AlW4 (I4/m) by mBEEF → calculated band gap E_g 0.0 eV
MgBeGe2As4 (I-4), using the MgBeSn2As4 cell parameters by HSE12s → calculated band gap E_g 1.0 eV
Ga3AlN3P (R3m), (0001) plane strained biaxially by +2% by M05 → calculated band gap E_g 1.7 eV
In2CoNiSb2 (R3m), (10-10) plane strained biaxially by -1% by hybrid DFT (HSE06) → calculated band gap E_g 0.0 eV
NaAlAsH (P6_3mc), ε_[11-20] = -2%, uniaxial by hybrid DFT (HSE06) → calculated band gap E_g 2.6 eV
TbMn2Si2 (I4/mmm) by PBEsol+SOC (remark: not the ground state) → calculated band gap E_g 0.0 eV
Be2CdSe2Te (Cmc2_1) by hybrid DFT (HSE06) → calculated band gap E_g 2.5 eV
La5C (R-3m) by DFT (r2SCAN) → calculated band gap E_g 0.0 eV
PdSO4 (C2/c) by DFT (PBEsol) → calculated band gap E_g 1.1 eV
Mg3ZnO4 (P4/nmm), -2.25% biaxial strain in the (001) plane, other dimensions held by vdW-DF-cx → calculated band gap E_g 2.7 eV
Ba2YAg5S6 (C2/m) by GAM → calculated band gap E_g 1.6 eV
CuAg2SnTe4 (I-42m) by MS0 → calculated band gap E_g 0.0 eV
Y2Sc2CAs2 (I4/mmm) by hybrid DFT (HSE06) → calculated band gap E_g 0.0 eV
K5AuBr4 (C2/m) by DFT (PBEsol) → calculated band gap E_g 3.4 eV
α-RbN3 by hybrid DFT (HSE06) → calculated band gap E_g 5.5 eV
Pt4NiPd3Si4 (I-42m) by hybrid DFT (HSE06) → calculated band gap E_g 0.0 eV
SrCdWMoO8 (I-4) by DFT (r2SCAN) → calculated band gap E_g 3.2 eV
BeGeN2 (I-42d) by HSE03 → calculated band gap E_g 4.2 eV; vs observed: BeGeN2 (Pmc21): band gap 4.9 eV (powder, diffuse reflectance)
Ag2Hg4B2Se3S5 (P1) by hybrid DFT (HSE06) → calculated band gap E_g 1.3 eV
Cs2LiAlCl6 (Fm-3m), (111) plane strained biaxially by +2.25% by DFT-LDA → calculated band gap E_g 3.6 eV
Co2NiSi3P6 (C2), under 8 GPa pressure by DFT (r2SCAN) → calculated band gap E_g 0.0 eV
ordered Ge0.5Si0.5C (R3m), [1-100]–[0001] shear strain: +1.2% by DFT-LDA → calculated band gap E_g 0.3 eV
SrLaPd2As2 (C2/m) by AM05 → calculated band gap E_g 0.0 eV
Zr2SSe3 (P-3m1) by DFT-LDA → calculated band gap E_g 0.0 eV
HfAu4Ag (C2/m) by hybrid DFT (HSE06) → calculated band gap E_g 0.0 eV
Ir10CoNi (I4/mmm) by DFT (r2SCAN) → calculated band gap E_g 0.0 eV
Sn2PbGeSe8 (P2/m), [100]–[010] shear strain: +1.5% by SCAN+rVV10 → calculated band gap E_g 0.0 eV
ZrTiAu (Imma) by DFT (r2SCAN) → calculated band gap E_g 0.0 eV
AuAgCl6 (R-3) by PBEsol+D3(BJ)-ATM → calculated band gap E_g 0.2 eV
ordered SnS1.5Se0.5 (Ima2), (001) plane strained biaxially by -3% by TASK → calculated band gap E_g 1.3 eV
Ti8NbVCo2 (I4/mmm), +2% biaxial strain in the (001) plane by DFT (PBEsol) → calculated band gap E_g 0.0 eV
NaMgBN2 (I-4m2), -0.75% uniaxial strain along [001] by DFT (PBEsol) → calculated band gap E_g 1.8 eV